[DFT-PBEsol] MoO6W [P4/n, No. 85], +2.4% biaxial strain in the (001) plane: a = 5.312 Å, c = 7.942 Å, density = 5.568 g cm⁻³, average distance from each atom to its closest neighbor = 1.810 Å, smallest first-neighbour distance of oxygen = 1.715 Å, maximum distance from O to its first-shell neighbors = 1.904 Å
[PBE+D3(BJ)] S5Se5Sn3Ti2 [P3m1, No. 156], +1.5% biaxial strain in the (0001) plane: a = 3.699 Å, c = 28.87 Å, density = 4.889 g cm⁻³, average distance from each atom to its closest neighbor = 2.589 Å, smallest first-neighbour distance of sulfur = 2.456 Å, maximum distance from S to its first-shell neighbors = 2.597 Å
[DFT-PBE] CsH4LiO5S [Cm, No. 8], +3% biaxial strain in the (001) plane: a = 12.51 Å, b lattice parameter = 5.921 Å, c = 4.711 Å, density = 2.580 g cm⁻³, average distance from each atom to its closest neighbor = 1.448 Å, smallest first-neighbour distance of lithium = 1.967 Å [expt.: CsH4LiO5S (Cm): a = 11.927, b = 5.67, c = 4.828 Å (diffraction structure determination, on the paper's own axes)]
[DFT-PBEsol] wurtzite LiF [P63mc], +1% biaxial strain in the (11-20) plane: a = 3.113 Å, c = 4.849 Å, density = 2.138 g cm⁻³, average distance from each atom to its closest neighbor = 1.868 Å, smallest first-neighbour distance of lithium = 1.868 Å, maximum distance from Li to its first-shell neighbors = 1.881 Å [expt.: unstrained LiF (rock salt, Fm-3m): density = 2.639 g/cm³ (X-ray)]
[DFT-r2SCAN] Ru2Si [Pnma], -1% biaxial strain in the (100) plane: a = 5.321 Å, b lattice parameter = 3.967 Å, c = 7.315 Å, density = 9.904 g cm⁻³, average distance from each atom to its closest neighbor = 2.428 Å, smallest first-neighbour distance of ruthenium = 2.420 Å [expt.: unstrained Ru2Si (Pnma): density = 9.749 g/cm³ (X-ray)]
[DFT-PBE] wurtzite CdSe: a = 4.387 Å, c = 7.160 Å, density = 5.325 g cm⁻³, average distance from each atom to its closest neighbor = 2.685 Å [expt.: a = 4.3, c = 7.02 Å (hexagonal, single crystal), density = 5.6738 g/cm³ (cadmoselite, X-ray density)]
[DFT-PBEsol] hexagonal FeTe [P63/mmc, No. 194]: a = 4.011 Å, c = 4.975 Å, density = 8.790 g cm⁻³, average distance from each atom to its closest neighbor = 2.558 Å, smallest first-neighbour distance of tellurium = 2.629 Å, maximum distance from Te to its first-shell neighbors = 2.629 Å [expt.: a = 3.8, c = 5.651 Å (NiAs type, 298 K); FeTe (P4/nmm): density = 6.8 g/cm³]
[rev-vdW-DF2] Pb2Bi2Se5 [P-3m1], -2% biaxial strain in the (0001) plane: a = 4.162 Å, c = 17.13 Å, density = 7.931 g cm⁻³, average distance from each atom to its closest neighbor = 2.963 Å, smallest first-neighbour distance of lead = 3.040 Å, maximum distance from Pb to its first-shell neighbors = 3.050 Å [expt.: unstrained Pb2Bi2Se5 (Pb2Bi2Se5 type, P-3m1): a = 4.22, c = 16.42 Å]
[DFT-r2SCAN] AlAs2B [I212121, No. 24], -1% uniaxial strain along [001]: a = 5.264 Å, b lattice parameter = 5.373 Å, c = 20.25 Å, density = 4.353 g cm⁻³, average distance from each atom to its closest neighbor = 2.199 Å, smallest first-neighbour distance of arsenic = 2.121 Å
[PBE+U] Gd2Ru5In9 [I4/mmm]: a = 6.666 Å, c = 14.43 Å
[DFT-PBE] AlCo6Mo [P-6m2, No. 187], +1.6% biaxial strain in the (11-20) plane: a = 5.125 Å, c = 4.165 Å, density = 8.478 g cm⁻³, average distance from each atom to its closest neighbor = 2.486 Å, smallest first-neighbour distance of molybdenum = 2.507 Å, maximum distance from Mo to its first-shell neighbors = 2.578 Å
[DFT (LDA)] MnCoAgSn [F-43m], -0.8% uniaxial strain along [111]: a = 6.139 Å, density = 9.773 g cm⁻³, average distance from each atom to its closest neighbor = 2.628 Å, smallest first-neighbour distance of manganese = 2.610 Å, maximum distance from Mn to its first-shell neighbors = 2.675 Å, average Poisson strain = 0.281 %